With MN12-L, we obtain for ordered KFeAl₀.₅Ga₀.₅H₆ (C2) (biaxially strained by +3% in the (001) plane) a calculated Eg^dir of 1.460 eV. Calculations on LuGaO₃ (Imma) (keeping the LaGaO₃ lattice) with HSE06 yield a calculated Eg^dir of 4.338 eV. With r2SCAN0, we obtain for Al₂B₆N₅P₃ (P3m1) (+1% [11̄00] uniaxial strain) a calculated Eg^dir of 2.615 eV and a median energy of optical transitions of 9.342 eV. Calculations on Xe (Im3̄m) with LDA yield a calculated Eg^dir of 5.819 eV. Experiment gives Xe (fcc, Fm-3m) a band gap of 9.3 eV. With vdW-DF-cx, we obtain for CuMg₂GaTe₄ (I4̄2m) a calculated Eg^dir of 0.892 eV. Calculations on C₂H₈FNOGe (P1̄) (P = 4.5 GPa) with HSE06+D3 yield a calculated Eg^dir of 6.130 eV. With HSE06, we obtain for Sn2Ge3Se3Te2 (R-3m) a calculated Eg^dir of 0.201 eV. With HSE12, we obtain for ordered Sc₀.₈Ga₀.₂N (I4̄m2) (keeping the In₄GaN₅ lattice) a calculated Eg^dir of 3.785 eV. Calculations on Ga2Al5P4As3 (R3m) (+1.5% biaxial strain in the (10-10) plane) with HSE06 yield a calculated Eg^dir of 2.375 eV, an E(ε) − E(0) of 5.011 meV/atom and a direction-averaged in-plane stress σip (positive for tension) of 2.513 GPa. With rSCAN, we obtain for K₂InAsI₆ (R3) a calculated Eg^dir of 0.707 eV. With rev-vdW-DF2, we obtain for TeAsBr (P3m1) a calculated Eg^dir of 0.899 eV. Calculations on HfSiO₄ (F4̄3m) (+1.2% [110] uniaxial strain) with PBEsol yield a calculated Eg^dir of 4.886 eV. With B1WC, we obtain for AgAlS₂ (Ama2) a calculated Eg^dir of 1.302 eV. Experimentally, AgAlS2 (I-42d) has a band gap of 3.13 eV (single crystal, room-temperature gap). With HSE06, we obtain for PbZn4S2Te3 (Cm) (on the lattice of CdZn4S2Te3) a calculated Eg^dir of 2.331 eV. With PBE0, we obtain for Cs2Na2HfTe4 (C222) a calculated Eg^dir of 3.603 eV. Calculations on thortveitite-type Mg₂As₂O₇ (+2% strain along the [010] axis, no transverse cell relaxation) with PBEsol0 yield a calculated Eg^dir of 5.922 eV and a median energy of optical transitions of 13.18 eV. With HSE06+D3, we obtain for C₂Cl₄N₃P (Cmcm) (-1% [001] uniaxial strain) a calculated Eg^dir of 4.971 eV, a hole conductivity effective mass (directional harmonic mean) of 1.883 m0, an E(ε) − E(0) of 0.204 meV/atom and a σ_uniaxial (tensile > 0) of -0.197 GPa. Calculations on ZnNbVO6 (Cm) (+1% uniaxial strain along [100]) with M08-HX yield a calculated Eg^dir of 7.435 eV. With r2SCAN+rVV10, we obtain for ScGe₂SbTe₅ (P3m1) (biaxially strained by +1% in the (0001) plane) a calculated Eg^dir of 0.428 eV. With r2SCAN+D3(BJ), we obtain for C₃HClO₃ (P2₁/c) a calculated Eg^dir of 4.852 eV. Calculations on ZrTeFI (R3m) (keeping the ZrTeHI lattice) with HISS yield a calculated Eg^dir of 0.991 eV and a hole conductivity effective mass (directional harmonic mean) of 0.490 m0. Calculations on ordered SrSi₀.₅Ge₀.₅H₆ (R3̄m) with HSE06 yield a calculated Eg^dir of 3.301 eV and a hole conductivity effective mass (directional harmonic mean) of 0.730 m0. With HSE06+D3, we obtain for fcc Ar (Fm-3m) (at 3 GPa) a calculated Eg^dir of 10.74 eV. Measurements on Ar (Fm-3m) at ambient pressure find a band gap of 14.15 eV. Calculations on Ta₂MoO₈ (Cmm2) (P = 10 GPa) with HSE06@PBE yield a calculated Eg^dir of 3.358 eV.